Calculated properties

BeO (space group P63/m) was studied in hybrid DFT (HSE06), where its theoretical E_g equals 8.3 eV. In the lab, BeO (wurtzite, P63mc) shows a band gap of 10.6 eV.

Y2SrTe4 (space group No. 10) was studied in GAM, where its Debye temperature (elastic) equals 186.7 K.

ZnCdMg2Se2S2 (space group No. 5) was studied in DFT (PBEsol), where its shear sound speed (polycrystalline) equals 2.211 km/s, its Debye temperature (elastic) equals 257.3 K and its directional harmonic mean hole mass ⟨1/m_h*⟩⁻¹ equals 0.412 m0.

InBiBa2S5 (space group No. 36) was studied in PET-MAD-S 1.6 (machine-learned potential), where its average volume per atom equals 28 Å³/atom. Measurements on it find a volume of 27.36 Å³/atom (293 K, diffraction).

V2AlC MAX phase (space group P63/mmc) was studied in PET-MAD-S 1.6 (machine-learned potential), where its minimum optical phonon frequency ω_min at the Γ point (imaginary modes negative) equals 107.5 cm-1.

Fe2MnRu6Nb3 (space group No. 71) was studied in DFT (PBEsol) (remark: doubtful: the average over energy may be far from the value at the Fermi level itself, and can even change the other way), where its average DOS within approximately ±0.4 eV of the Fermi level equals 0.790 states/eV per atom.

Within DFT (LDA), IrCo2 (space group No. 187) (remark: not the ground state) is found to have a net magnetic moment μ of 0.9 μ_B/atom.

Within r2SCAN+rVV10, Mo3TiSe2Te6 (space group No. 156) is found to have a formation energy per atom of -0.5 eV per atom.

Within DFT (PBEsol), InKRbF5 (space group No. 47) is found to have a theoretical E_g of 4.8 eV.

InAgMg2Se4 (space group No. 121) was studied in PET-OMat-S (machine-learned potential), where its isotropic shear modulus μ (Hill approximation) equals 14.39 GPa, its Young's modulus E in the Hill approximation equals 38.93 GPa, its C11 equals 56.90 GPa, its C12 equals 39.52 GPa, its C13 equals 37.90 GPa and its C33 equals 51.95 GPa.

Ca4Ga6O13 (space group I-43m) was studied in DFT (PBEsol), where its average volume per atom equals 16 Å³/atom.

SnTe (tin monotelluride) (space group No. 62) (-3% biaxial strain in the (100) plane, other dimensions held) was studied in DFT (r2SCAN), where its average DOS within approximately ±0.2 eV of the Fermi level equals 0.053 states/eV per atom.

Within PET-OMat-S (machine-learned potential), Ga3NAs2 (space group No. 156) is found to have an average volume per atom of 20 Å³/atom.

ScAg5F8 (space group No. 12) was studied in DFT (PBEsol), where its formation energy per atom equals -1.7 eV per atom.

Within DFT (PBEsol), post-perovskite calcium tin oxide is found to have a Debye temperature (elastic) of 514.5 K.

Within hybrid DFT (HSE06), Ag2ZnIn (space group Cmmm) is found to have a theoretical E_g of 0.0 eV.

Within DFT (PBEsol), CuRuY (space group No. 74) (-1% biaxial strain in the (001) plane) (remark: without LO-TO splitting) is found to have a highest optical phonon frequency at Γ of 272 cm-1.

Within DFT (PBEsol), HfPt6Ga (space group P4/mmm) is found to have an average DOS within approximately ±0.2 eV of the Fermi level of 0.524 states/eV per atom, an isotropic shear modulus μ (Hill approximation) of 87.61 GPa, a Young's modulus E in the Hill approximation of 235.2 GPa, a C11 of 391.0 GPa, a C12 of 152.1 GPa and a C13 of 201.6 GPa.

Within r2SCAN+rVV10, ZrTa2Ge6 (space group No. 21) is found to have an average volume per atom of 17 Å³/atom.

Within DFT (PBEsol), Zn3CoN (space group P4/mmm) (+1% uniaxial strain along [001]) is found to have a minimum optical phonon frequency ω_min at the Γ point (imaginary modes negative) of -129.4 cm-1.

Be3Sr3SbAs2H3 (space group No. 146) was studied in DFT (PBEsol), where its m_e* equals 0.63 m0.

Sc3Ru2Pt (space group Cmmm) was studied in hybrid DFT (HSE06) (remark: doubtful: it includes the strain energy of another functional's geometry), where its formation energy per atom equals -1.0 eV per atom.

SnNiSc (space group No. 186) was studied in DFT (PBEsol), where its C33 equals 111.0 GPa, its C44 equals 61.02 GPa, its isotropically averaged Drude plasma energy equals 4.089 eV, its in-plane Drude plasma frequency equals 3.656 eV, its unscreened plasma frequency along c equals 4.839 eV and its (ρλ)_avg over directions equals 11.51 10⁻¹⁶ Ω m².

Within DFT (r2SCAN), W2Zr3 (space group No. 139) is found to have a minimum optical phonon frequency ω_min at the Γ point (imaginary modes negative) of 63.71 cm-1.

Au3GeS4 (space group I-42m) was studied in r2SCAN+SOC, where its formation energy per atom equals 0.0 eV per atom.

In2Cu3Mg (space group No. 164) was studied in DFT (r2SCAN), where its average DOS within approximately ±0.2 eV of the Fermi level equals 0.261 states/eV per atom, its isotropically averaged Drude plasma energy equals 7.087 eV, its in-plane Drude plasma frequency equals 7.119 eV, its unscreened plasma frequency along c equals 7.023 eV, its (ρλ)_avg over directions equals 11.49 10⁻¹⁶ Ω m² and its basal-plane ρλ equals 11.62 10⁻¹⁶ Ω m².

Al3NiCoRu (space group No. 99) (+2% biaxial strain in the (001) plane, other dimensions held) was studied in DFT (PBEsol), where its phonon-limited basal-plane resistivity at room temperature equals 10.63 micro-ohm cm, its phonon resistivity ρ_ph parallel to c at room temperature equals 11.98 micro-ohm cm, its λ_e-ph equals 0.149 and its average distance an electron travels between collisions at room temperature equals 19.17 nm.

AlTiCe2O6 (space group No. 148) was studied in DFT (PBEsol), where its net magnetic moment μ equals 0.3 μ_B/atom.

Within r2SCAN+rVV10, D022 hafnium trialuminide is found to have an average DOS within approximately ±0.2 eV of the Fermi level of 0.298 states/eV per atom and a mean magnitude of the group velocity on the Fermi surface of 6.931 10⁵ m/s.

Cu2CdSrAs2 (space group No. 164) was studied in TM (remark: doubtful: it includes the strain energy of another functional's geometry), where its formation energy per atom equals -0.4 eV per atom.

Within PET-OMAD-S (machine-learned potential), CuRuZr4 (space group No. 65) (+0.5% biaxial strain in the (100) plane) is found to have an average volume per atom of 19 Å³/atom.

Mg5SrN2Sb2 (space group No. 139) was studied in N12, where its Debye temperature (elastic) equals 445.7 K.